Q: What does r2SCAN give for CuPt-ordered Ga<sub>0.5</sub>Al<sub>0.5</sub>As (R3m) (+0.75% biaxial strain in the (0001) plane)?
A: The strain-induced change in total energy is 1.294 meV/atom and the mean biaxial stress (tension positive) is 1.260 GPa.

Q: What does r2SCAN give for Ta<sub>2</sub>Ag<sub>3</sub>Pd (Pm)?
A: The volume per atom is 17 Å³ per atom.

Task: estimate the MACE-MPA-0 (machine-learned potential) result for Cs<sub>3</sub>La<sub>3</sub>TeS<sub>5</sub> (Cm).
Answer: formation energy from the elements -1.8 eV/atom

Q: What does r2SCAN give for MoSi2-type AlAu2 (I4/mmm)?
A: The minimum optical phonon frequency ω<sub>min</sub> at the Γ point (imaginary modes negative) is 86.25 1/cm.

Task: estimate the SevenNet-0 (machine-learned potential) result for ordered SrHf<sub>0.5</sub>Zr<sub>0.5</sub>O<sub>3</sub> (Pm).
Answer: minimum optical phonon frequency ω<sub>min</sub> at the Γ point (imaginary modes negative) 32.08 1/cm

Q: What does HISS give for SrIrRhS<sub>6</sub> (P312) (remark: doubtful: it relaxed to a cell whose proportions differ from the given one's by over 8%)?
A: The minimum optical phonon frequency ω<sub>min</sub> at the Γ point (imaginary modes negative) is -373.0 1/cm.

Q: What does PBEsol give for CsRb<sub>3</sub>TeHI (Imm2)?
A: The volume per atom is 41 Å³ per atom.

When unstrained W2B (I4/mcm) is measured, the volume is 12.26 Å³/atom (diffraction).
Q: What does PET-OMAD-S (machine-learned potential) give for W<sub>2</sub>B (I4/mcm) (+3% uniaxial strain along [100])?
A: The volume per atom is 12 Å³ per atom.

In experiments on unstrained SnO2 (rutile, P42/mnm), the band gap is 3.8 eV (powder, UV-vis-NIR diffuse reflectance).
Task: estimate the optB88-vdW result for rutile SnO<sub>2</sub> (-1% biaxial strain in the (100) plane).
Answer: theoretical band-gap energy 0.8 eV

Task: estimate the r2SCAN result for Fe<sub>2</sub>BiSbO<sub>8</sub> (Immm) (+2.4% uniaxial strain along [100], other dimensions held).
Answer: minimum optical phonon frequency ω<sub>min</sub> at the Γ point (imaginary modes negative) 77.30 1/cm

Q: What does r2SCAN0 give for Mg<sub>2</sub>Al<sub>2</sub>S<sub>2</sub>Se<sub>3</sub> (P-3m1)?
A: The theoretical direct band gap is 3.517 eV.

Q: What does PET-MAD-S 1.6+D3(BJ) (machine-learned potential) give for ZnSnSb2 (I-42d) (-2% uniaxial strain along [110])?
A: The volume per atom is 31 Å³ per atom.

Q: What does SOGGA give for TaNb2Pt3Al6 (Cmmm)?
A: The formation energy from the elements is -0.6 eV/atom.

In the lab, CaAu5 (F-43m) shows a band gap of 0 eV (AuBe5 type, a metal, no gap).
Task: estimate the PBEsol result for CaAu<sub>5</sub> (F-43m).
Answer: theoretical band-gap energy 0.0 eV

Task: estimate the vdW-DF3-opt1 result for Zr2GeC (R-3m).
Answer: formation energy from the elements -0.9 eV/atom

Q: What does r2SCAN give for AgGaSe<sub>2</sub> (P-4m2) (+2.4% uniaxial strain along [110], other dimensions held)?
A: The strain-induced change in total energy is 2.878 meV/atom and the uniaxial tensile stress (negative in compression) is 1.623 GPa.